Simulation summary

Formula  Space group  System  experiment  Functional  Remark  Result
K2Au2I3Cl3  #42  -  -  SevenNet-0 (machine-learned potential)  -  formation energy per atom -0.93 eV per atom
Cs2CuScCl6  P-3m1  -  -  PET-OMAD-S (machine-learned potential)  -  lowest Γ-point phonon frequency excluding acoustic modes (imaginary reported as negative) -32.73 cm^-1
WC-type niobium(III) nitride  #187  under uniaxial strain of -1% in the [0001] direction  unstrained NbN (P-6m2): volume = 10.44 Å³/atom (diffraction)  GGA-PBE  -  average volume per atom 11.1 Å³/atom
CdV2SnO6  R3  -  -  GGA-PBEsol  -  net magnetization 0.20 μ_B/atom
cobalt nickel silicide (CoNi4Si10)  #166  under uniaxial strain of -2% in the [0001] direction  -  GFN1-xTB (tight binding)  -  elastic strain energy 1.535 meV atom⁻¹; uniaxial stress σ (positive in tension) -1.937 GPa
lithium niobium bismuth oxide (Li2NbBiO6)  #146  -2.4% strain along [1-100], no Poisson relaxation  -  GGA-PBEsol  doubtful  mh* (harmonic average over directions) 1.686 m_e
WS3 (tungsten(VI) sulfide)  #221  -  -  DFT-LDA  -  formation energy per atom -0.20 eV per atom
PtP2 (platinum diphosphide)  #205  using the PtAs2 cell parameters  -  r²SCAN  -  isotropic shear modulus μ (Hill approximation) 93.36 GPa; VRH Young's modulus 203.7 GPa; elastic stiffness coefficient c11 240.1 GPa; elastic stiffness coefficient c12 4.42 GPa; elastic stiffness coefficient c44 79.86 GPa
tin beryllium sulfide (SnBeS2)  #8  -  -  MACE-MPA-0+D3(BJ) (machine-learned potential)  -  bulk elastic modulus 39 GPa
potassium platinum carbide (K2PtC2)  #164  -  -  DFT-LDA  -  me* 0.23 m_e
Ge2Si3  Imm2  +1% uniaxial strain along [001]  -  r²SCAN  -  mh* (harmonic average over directions) 0.172 m_e; elastic strain energy 0.832 meV atom⁻¹; uniaxial stress σ (positive in tension) 1.275 GPa
rock-salt cadmium monosulfide  #225  -  CdS (F-43m): volume = 24.81 Å³/atom (diffraction)  GGA-PBE  -  average volume per atom 20.8 Å³/atom
GaAlN2  P3m1  -  Al0.5Ga0.5N (alloy, P63mc): electronic permittivity = 4.4 (film, in the basal plane, infrared ellipsometry)  GGA-PBEsol  -  lowest Γ-point phonon frequency excluding acoustic modes (imaginary reported as negative) 181.2 cm^-1; orientationally averaged electronic relative permittivity εr,∞ 5.128; orientationally averaged refractive index in the long-wavelength limit 2.264; birefringence Δn (ne − no) 0.037
PdPtSbAs  P3m1  -  -  PET-MAD-S 1.6 (machine-learned potential)  -  bulk elastic modulus 110 GPa
Bi2O2Te (bismuth oxytelluride)  #139  -  -  PET-MAD-S 1.6 (machine-learned potential)  -  average volume per atom 20.3 Å³/atom
scandium yttrium nitride (ScYN2)  #123  -  -  r²SCAN  -  crystal density 5.102 g/cm3; mean NN distance 2.357 Å; unit-cell edge length a 3.343 Å; unit-cell edge length c 4.715 Å; ⟨d⟩ from the Y site to its 6 NNs 2.362 Å
InVO4  P-421m  on the lattice of GaVO4  -  r²SCAN  -  theoretical Eg (direct) 1.339 eV
2H-tungsten(IV) selenide  #194  -2.4% biaxial strain parallel to (0001)  unstrained WSe2 (P63/mmc): highest zone-centre phonon = 310 cm⁻¹ (resonant Raman scattering)  r2SCAN+D3(BJ)-ATM  without LO-TO splitting  highest Γ-point phonon frequency 317 cm^-1
potarite (PdHg)  P4/mmm  -  volume = 16.95 Å³/atom (diffraction)  AM05  -  average volume per atom 17.0 Å³/atom
molybdenum tungsten oxide (MoWO5)  #107  using the SnWO5 cell parameters  -  DFT-LDA  -  density of states N(E) averaged over approximately EF ± 0.2 eV 0.447 states/eV per atom
Zn4HfSiO8  #82  -  -  HSE06@PBE  -  theoretical band gap 4.29 eV
In2GaSeS3  #156  under 3 GPa  -  PBE+D3(BJ)  -  unit-cell edge length a 3.863 Å; unit-cell edge length c 12.48 Å; crystal density 4.886 g/cm3; mean NN distance 2.454 Å; shortest In–X distance (X in the first shell) 2.502 Å; longest center-to-vertex distance in the In coordination polyhedron 2.753 Å
Ge2Sc2Te5  #164  +1.5% strain along [0001], no Poisson relaxation  -  rev-vdW-DF2  -  elastic strain energy 0.878 meV atom⁻¹; uniaxial stress σ (positive in tension) 0.688 GPa
scandium indium aluminum nitride (ScInAl2N4)  #156  -2.25% biaxial strain parallel to (11-20)  -  GGA-PBE  -  average volume per atom 12.6 Å³/atom